Crystal & Symmetry & Case & observed & Method & Remark & Result \\
\hline
rhombohedral ZnPbF₆ (zinc lead fluoride) & R3̄, no. 148 & uniaxially strained by +3% along [11̄00] & unstrained ZnPbF6 (R-3): a = 5.21, c = 14.15 Å & HSE06 & - & lattice constant c 14.05 Å; density 5.163 g/cm³; mean distance to the nearest neighbour 2.035 Å; shortest distance from Pb to its first shell of neighbours 2.063 Å; longest distance from Pb to its first shell of neighbours 2.065 Å; mean transverse strain -0.091 % \\
cubic Na-Mg-Bi compound NaMgBi & F4̄3m, no. 216 & - & - & AM05 & - & formation energy -0.29 eV/atom \\
hexagonal silver aluminate & P6₃/mmc, no. 194 & uniaxially strained by +3% along [0001] & unstrained AgAlO2 (3-layer polytype, R-3m): highest zone-centre phonon = 711 cm⁻¹ (powder, Raman) & PBEsol+D3(BJ) & without LO-TO splitting & highest zone-center phonon 776 cm-1 \\
monoclinic Sr₂Ge₄Te₅S & C2/m, no. 12 & - & - & HSE06 & - & lowest optical phonon at the zone centre (negative if imaginary) -129.5 cm⁻¹ \\